First-principles data

formula  space group  system  method  remark  volume [Å³/atom]  lab value
lead hafnium titanium oxide Pb₂HfTiO₆  Imm2, No. 44  at 12 gigapascals  hybrid DFT (HSE06)  -  13.0  -
Ti-Ru-Al-Sn compound Ti₃RuAl₃Sn₂  P6̄2m, No. 189  -  DFT (r2SCAN)  -  17.8  -
PtCs₂F₄Cl₂  I4/mmm, No. 139  +1% uniaxial strain parallel to [001]  r2SCAN+SOC  -  23.2  -
Zn₆SSe₂Te₃  P3m1, No. 156  -  PET-OMAD-S (machine-learned potential)  -  24.6  -
Cu₂SbPS₈  C2, No. 5  -  r2SCAN+D3(BJ)-ATM+SOC  -  24.9  -
MgHg₂SeTe₂  Imm2, No. 44  at 3 gigapascals  r2SCANh+SOC  -  30.2  -
strontium gallium oxide Sr₃Ga₂O₆  I4/mmm, No. 139  -  DFT (r2SCAN)  -  13.6  -
cadmium mercury tin selenide CdHg₃Sn₄Se₄  P3m1, No. 156  -  DFT (PBEsol)  -  25.8  -
RhLiRbCsBr₆  P3m1, No. 156  (112̄0)-plane biaxial strain: +3%  PET-OMAD-S (machine-learned potential)  -  31.6  -
TaSbO₅  P4/nmm, No. 129  -  MACE-MPA-0 (machine-learned potential)  -  14.5  -
Ti-Mo-Al compound Ti₃MoAl₂  P4/mmm, No. 123  -  DFT (r2SCAN)  -  16.1  -
AuLaS₂O  P2₁, No. 4  -  DFT (PBEsol)  -  22.5  -
TiAlSi  Cmcm  -  DFT (PBEsol)  -  14.7  -
InP  Cmc21  -  AM05  -  25.9  InP (F-43m): volume 25.27 Å³/atom (diffraction)
strontium calcium selenide Sr₃CaSe₄  Cmmm, No. 65  -  PBEsol0+SOC  -  28.7  -
Fe-Pd-Zn compound Fe₂Pd₃Zn  P4/mmm, No. 123  -  r2SCAN+rVV10  -  13.6  -
Hf₂Y₂GeSi  P4mm, No. 99  -  DFT (PBEsol)  -  21.9  -
KLuO2  R3m  -  DFT (PBEsol)  -  15.2  -
scandium titanium tantalum oxide ScTi₂TaO₈  I4̄m2, No. 119  -  PET-OMat-S+D3(BJ) (machine-learned potential)  -  11.9  -
Cu2HgZrSe2Te2  Fmm2  -1% biaxial strain in the (100) plane  DFT (PBEsol)  -  26.1  -
RhAl5  I4/mcm  -  r2SCAN+SOC  -  16.4  -
SnGe₅Pb₂  Cmm2, No. 35  -  DFT (r2SCAN)  -  28.7  -
Lu₃YSb₂Te₂  Cm, No. 8  -  DFT (PBEsol)  -  27.2  -
Hf-Ru-Ir-Tl compound HfRuIrTl  F4̄3m, No. 216  -  DFT (LDA)  -  16.5  -
alpha-PtO₂  P3̄m1, No. 164  -  SevenNet-0+D3(BJ) (machine-learned potential)  -  12.0  -
Ca-La-Ru compound Ca₂La₂Ru  P4/mmm, No. 123  -  DFT (PBEsol)  -  34.0  -
Ti-Ta-Cu compound TiTaCu  P4/nmm, No. 129  at 3 gigapascals  vdW-DF-cx  -  15.0  -
Cu₂BeSiSe₄  I4̄2m, No. 121  -  SCAN  -  19.6  -
CoPt2Ni  P4/mmm  -  MS0  doubtful: the cell isn't fully relaxed  13.1  -
magnesium carbide Mg₂C  Fm3̄m, No. 225  -  hybrid DFT (HSE06)  -  13.2  -
Zn₄S₃Te  R3m, No. 160  -4.5% uniaxial strain parallel to [0001]  Stillinger-Weber (force field)  -  21.7  -
V-Pd compound V₈Pd  I4/mmm, No. 139  at 4.5 gigapascals  MS-PBEl  -  13.2  -